Task: estimate the DFT-PBEsol result for AlGaCO (#160) (superlattice period 2 + 2).
Answer: formation energy per atom -0.77 eV/atom

Q: What does PBE+D3(BJ) give for SbAsS₂I₂ (#26) (superlattice period 4 + 4)?
A: The V/N is 27.7 Å³ per atom.

Q: What does DFT-PBEsol give for ScInB₂N₄ (#156) (superlattice period 1 + 1)?
A: The direction-averaged hole mass mh (harmonic mean) is 0.825 mₑ.

Task: estimate the GW (G₀W₀@PBE) result for GaAs.
Answer: calculated energy band gap 0.96 eV
In experiments on it, the band gap is 1.42 eV (zincblende, 297 K, earlier measurement quoted from literature).

Q: What does MACE-MPA-0+D3(BJ) (machine-learned potential) give for Ga₄Sb₃As (#8)?
A: The V/N is 27.2 Å³ per atom.

Task: estimate the PBEsol+D3(BJ) result for an atomically thin sheet of InSe (two monolayers stacked with a 180° twist, selenium above indium).
Answer: valence band maximum below the vacuum level 5.51 eV

Q: What does PET-OMat-S (machine-learned potential) give for Nb₂Mo₂W₂IrPt (#1) (superlattice period 2 + 2)?
A: The arithmetic mean of the Voigt and Reuss shear moduli is 95.09 GPa, the Young's modulus (Voigt–Reuss–Hill average) is 253.0 GPa, the highest zone-center phonon frequency of the computed cell is 297.0 1/cm, the Poisson's ratio νH in the Hill approximation is 0.330, the vL (polycrystal) is 5.102 km/s and the vt (polycrystal) is 2.568 km/s.

Q: What does DFT-PBE give for MoWN₂ (#156) (superlattice period 2 + 2)?
A: The formation energy per atom is -0.29 eV/atom.

Q: What does DFT-HSE06 give for HfTiSe₂Te₂ (#156)?
A: The calculated energy band gap is 0.00 eV.

Task: estimate the RPBE result for TaTiNb₂C₂ (#156) (superlattice period 2 + 2).
Answer: calculated energy band gap 0.00 eV

Task: estimate the DFT-PBE result for Sc4AlGaN6 (Pmmm) (1 + 1 superlattice).
Answer: Al–neighbour distance averaged over the 6 closest atoms 2.162 angstrom

Q: What does r²SCAN+D3(BJ) give for a sheet of Al2SeS (two layers, turned 180°, Se over S)?
A: The bilayer binding energy is 0.157 J/m^2.

Task: estimate the DFT-PBEsol result for PdPtAu2 (P-6m2) (2 + 2 superlattice).
Answer: V/N 15.9 Å³ per atom

Task: estimate the DFT-PBEsol result for AlAg (P4/nmm).
Answer: V/N 16.2 Å³ per atom
As measured, AlAg (R-3m) has a volume of 17.18 Å³/atom (diffraction).

Task: estimate the DFT-PBE result for Ga₃AlP₂SbAs (#6) (superlattice period 2 + 2).
Answer: calculated energy band gap 0.20 eV

Task: estimate the DFT-r2SCAN result for cubic BaCl₂ (#225).
Answer: V/N 32.9 Å³ per atom
In experiments on it, the volume is 32.95 Å³/atom (diffraction).